Crystal & Space group & System & Theory & Remark & Result & experiment \\
\hline
Nb$_{3}$Ag & Pm-3m & fixed W$_{3}$Ag cell & GGA-PBEsol & - & D(E) averaged from about 0.2 eV below to about 0.2 eV above E$_{F}$ 1.100 states/eV per atom; average Fermi velocity 4.424 10⁵ m/s; polarization-averaged intraband plasma energy 7.137 eV; direction-averaged ρλ 5.367 10⁻¹⁶ Ω m² & - \\
IrAgNiAl$_{3}$ & P4mm & - & r²SCAN & - & D(E) averaged from about 0.2 eV below to about 0.2 eV above E$_{F}$ 0.232 states/eV per atom & - \\
GaAl2AsN4 & I-42m & - & r²SCAN & - & D(E) averaged from about 0.2 eV below to about 0.2 eV above E$_{F}$ 0.075 states/eV per atom & - \\
WMoAgAl$_{5}$ & P4/mmm & - & GGA-PBEsol & doubtful & D(E) averaged from about 0.2 eV below to about 0.2 eV above E$_{F}$ 0.157 states/eV per atom & - \\
HfNbC$_{2}$ & R-3m & - & GGA-PBEsol & - & D(E) averaged from about 0.2 eV below to about 0.2 eV above E$_{F}$ 0.310 states/eV per atom; average Fermi velocity 6.474 10⁵ m/s; polarization-averaged intraband plasma energy 5.721 eV; basal-plane Drude plasma energy ħω_p 5.609 eV; c-axis unscreened plasma energy 5.939 eV; direction-averaged ρλ 10.54 10⁻¹⁶ Ω m² & - \\
Ti$_{2}$HfCN$_{2}$ & I4mm & - & GGA-PBE & - & D(E) averaged from about 0.2 eV below to about 0.2 eV above E$_{F}$ 0.316 states/eV per atom & - \\
tetragonal CsO$_{2}$ & - & - & r²SCAN & - & D(E) averaged from about 0.2 eV below to about 0.2 eV above E$_{F}$ 2.176 states/eV per atom; average Fermi velocity 0.903 10⁵ m/s; polarization-averaged intraband plasma energy 1.769 eV; basal-plane Drude plasma energy ħω_p 1.353 eV; c-axis unscreened plasma energy 2.393 eV; direction-averaged ρλ 14.50 10⁻¹⁶ Ω m² & - \\
AuCu3-type YPd$_{3}$ & - & - & GGA-PBEsol & - & D(E) averaged from about 0.2 eV below to about 0.2 eV above E$_{F}$ 0.585 states/eV per atom; average Fermi velocity 4.062 10⁵ m/s; isotropic shear modulus μ (Hill approximation) 61.86 GPa; VRH Young's modulus 162.7 GPa; elastic tensor component C$_{11}$ 202.9 GPa; elastic tensor component C$_{12}$ 118.3 GPa & - \\
B2 HfRu & Pm-3m & - & PBE+SOC & - & D(E) averaged from about 0.2 eV below to about 0.2 eV above E$_{F}$ 0.231 states/eV per atom; average Fermi velocity 7.187 10⁵ m/s & - \\
WMoN & I4$_{1}$md & - & GGA-PBEsol & - & D(E) averaged from about 0.2 eV below to about 0.2 eV above E$_{F}$ 0.635 states/eV per atom; polarization-averaged intraband plasma energy 5.277 eV; basal-plane Drude plasma energy ħω_p 5.415 eV; c-axis unscreened plasma energy 4.988 eV; direction-averaged ρλ 8.346 10⁻¹⁶ Ω m²; resistivity–mean free path product in the basal plane 7.968 10⁻¹⁶ Ω m² & - \\
Hf$_{2}$Pd & I4/mmm & - & GGA-PBEsol & - & D(E) averaged from about 0.2 eV below to about 0.2 eV above E$_{F}$ 0.601 states/eV per atom; average Fermi velocity 4.790 10⁵ m/s; polarization-averaged intraband plasma energy 4.746 eV; basal-plane Drude plasma energy ħω_p 4.793 eV; c-axis unscreened plasma energy 4.650 eV; direction-averaged ρλ 12.12 10⁻¹⁶ Ω m² & - \\
B2 RuGa & Pm-3m & pressure: 3 GPa & GGA-PBEsol & - & D(E) averaged from about 0.2 eV below to about 0.2 eV above E$_{F}$ 0.870 states/eV per atom; average Fermi velocity 4.894 10⁵ m/s; polarization-averaged intraband plasma energy 7.607 eV; direction-averaged ρλ 5.665 10⁻¹⁶ Ω m² & - \\
B2 MgSc & Pm-3m & - & r²SCAN & - & D(E) averaged from about 0.2 eV below to about 0.2 eV above E$_{F}$ 1.061 states/eV per atom; average Fermi velocity 3.626 10⁵ m/s & - \\
SrBi$_{3}$ & Pm-3m & - & GGA-PBEsol & doubtful & D(E) averaged from about 0.2 eV below to about 0.2 eV above E$_{F}$ 0.483 states/eV per atom; average Fermi velocity 9.202 10⁵ m/s & - \\
rocksalt NbC & - & - & GGA-PBE & - & D(E) averaged from about 0.2 eV below to about 0.2 eV above E$_{F}$ 0.358 states/eV per atom; average Fermi velocity 8.237 10⁵ m/s & - \\
fluorite-type PtGa2 & Fm-3m & on the lattice of AuGa2 & revPBE & - & D(E) averaged from about 0.2 eV below to about 0.2 eV above E$_{F}$ 0.457 states/eV per atom; average Fermi velocity 8.521 10⁵ m/s; isotropic shear modulus μ (Hill approximation) 22.41 GPa; VRH Young's modulus 59.22 GPa; elastic tensor component C$_{11}$ 78.13 GPa; elastic tensor component C$_{12}$ 43.73 GPa & - \\
InAuCuSn & P3m1 & - & r²SCAN & - & D(E) averaged from about 0.2 eV below to about 0.2 eV above E$_{F}$ 0.314 states/eV per atom; average Fermi velocity 11.04 10⁵ m/s & - \\
CsCl-type LuAg & - & - & GGA-PBEsol & - & D(E) averaged from about 0.2 eV below to about 0.2 eV above E$_{F}$ 0.535 states/eV per atom; average Fermi velocity 6.231 10⁵ m/s; isotropic shear modulus μ (Hill approximation) 36.53 GPa; VRH Young's modulus 95.79 GPa; elastic tensor component C$_{11}$ 119.1 GPa; elastic tensor component C$_{12}$ 67.23 GPa & - \\
Y2C & R-3m & - & GGA-PBE & - & D(E) averaged from about 0.2 eV below to about 0.2 eV above E$_{F}$ 0.922 states/eV per atom; average Fermi velocity 2.184 10⁵ m/s; polarization-averaged intraband plasma energy 2.462 eV; basal-plane Drude plasma energy ħω_p 2.790 eV; c-axis unscreened plasma energy 1.616 eV; direction-averaged ρλ 18.60 10⁻¹⁶ Ω m² & - \\
TaMoCS & P3m1 & - & GGA-PBEsol & - & D(E) averaged from about 0.2 eV below to about 0.2 eV above E$_{F}$ 0.433 states/eV per atom; average Fermi velocity 5.204 10⁵ m/s; isotropic shear modulus μ (Hill approximation) 169.9 GPa; VRH Young's modulus 417.9 GPa; elastic tensor component C$_{11}$ 430.5 GPa; elastic tensor component C$_{12}$ 151.4 GPa & - \\
face-centered cubic Zr & - & - & r²SCAN & - & D(E) averaged from about 0.2 eV below to about 0.2 eV above E$_{F}$ 1.409 states/eV per atom; average Fermi velocity 5.004 10⁵ m/s; polarization-averaged intraband plasma energy 6.522 eV; direction-averaged ρλ 6.188 10⁻¹⁶ Ω m² & - \\
CsCl-type RuAl & - & - & optB88-vdW & - & D(E) averaged from about 0.2 eV below to about 0.2 eV above E$_{F}$ 0.820 states/eV per atom; average Fermi velocity 5.389 10⁵ m/s; polarization-averaged intraband plasma energy 7.707 eV; direction-averaged ρλ 5.663 10⁻¹⁶ Ω m² & - \\
TiTaRhAl & P4mm & - & r²SCAN & - & D(E) averaged from about 0.2 eV below to about 0.2 eV above E$_{F}$ 0.624 states/eV per atom; average Fermi velocity 3.041 10⁵ m/s; isotropic shear modulus μ (Hill approximation) 85.83 GPa; VRH Young's modulus 220.1 GPa; elastic tensor component C$_{11}$ 342.1 GPa; elastic tensor component C$_{12}$ 78.37 GPa & - \\
hcp Cd & P63/mmc & - & GGA-PBEsol & - & D(E) averaged from about 0.2 eV below to about 0.2 eV above E$_{F}$ 0.220 states/eV per atom; average Fermi velocity 14.26 10⁵ m/s; polarization-averaged intraband plasma energy 8.041 eV; basal-plane Drude plasma energy ħω_p 7.837 eV; c-axis unscreened plasma energy 8.435 eV; direction-averaged ρλ 11.95 10⁻¹⁶ Ω m² & - \\
CoRhAl$_{3}$ & P3m1 & - & GGA-PBE & - & D(E) averaged from about 0.2 eV below to about 0.2 eV above E$_{F}$ 0.713 states/eV per atom & - \\
Ni$_{3}$Si & Pm-3m & ε_[111] = -1.6%, uniaxial & GGA-PBEsol & doubtful & D(E) averaged from about 0.2 eV below to about 0.2 eV above E$_{F}$ 0.454 states/eV per atom & - \\
TiWMoAl & F-43m & - & r²SCAN & - & D(E) averaged from about 0.2 eV below to about 0.2 eV above E$_{F}$ 0.985 states/eV per atom; average Fermi velocity 2.592 10⁵ m/s; isotropic shear modulus μ (Hill approximation) 47.63 GPa; VRH Young's modulus 132.6 GPa; elastic tensor component C$_{11}$ 220.2 GPa; elastic tensor component C$_{12}$ 195.3 GPa & - \\
AlB2-type MgB$_{2}$ & P6/mmm & (11-20) biaxial strain, ε$_{∥}$ = -2.4%, ε$_{⊥}$ = 0 & GGA-PBEsol & - & D(E) averaged from about 0.2 eV below to about 0.2 eV above E$_{F}$ 0.227 states/eV per atom; average Fermi velocity 8.592 10⁵ m/s; polarization-averaged intraband plasma energy 7.370 eV; direction-averaged ρλ 8.482 10⁻¹⁶ Ω m²; strain energy E$_{s}$ 13.88 meV per atom; mean in-plane stress (negative in compression) -10.42 GPa & MgB2 (P6/mmm): plasma energy = 6.3 eV (roughly, along c, from the spectral weight below 1.7 eV, at room temperature, by ellipsometry and reflectivity, on a single crystal) \\
Ta & Im-3m & - & GGA-PBE & - & D(E) averaged from about 0.2 eV below to about 0.2 eV above E$_{F}$ 1.300 states/eV per atom; average Fermi velocity 6.151 10⁵ m/s; polarization-averaged intraband plasma energy 9.082 eV; direction-averaged ρλ 4.136 10⁻¹⁶ Ω m²; isotropic shear modulus μ (Hill approximation) 67.05 GPa; VRH Young's modulus 181.2 GPa & plasma energy = 7.2 eV (295 K, Drude fit), shear modulus = 68.61 GPa (298 K, quasi-isotropic), Young's modulus = 186 GPa (bulk) \\
LaAuGe & P6$_{3}$mc & - & r²SCAN & doubtful & D(E) averaged from about 0.2 eV below to about 0.2 eV above E$_{F}$ 0.197 states/eV per atom & - \\
Mo$_{2}$CSi & Pmm2 & - & GGA-PBE & - & D(E) averaged from about 0.2 eV below to about 0.2 eV above E$_{F}$ 0.507 states/eV per atom; average Fermi velocity 3.880 10⁵ m/s & - \\
PtCuAl$_{2}$ & P4/mmm & - & GGA-PBEsol & - & D(E) averaged from about 0.2 eV below to about 0.2 eV above E$_{F}$ 0.250 states/eV per atom; average Fermi velocity 10.19 10⁵ m/s; isotropic shear modulus μ (Hill approximation) 49.30 GPa; VRH Young's modulus 134.7 GPa; elastic tensor component C$_{11}$ 258.1 GPa; elastic tensor component C$_{12}$ 86.29 GPa & - \\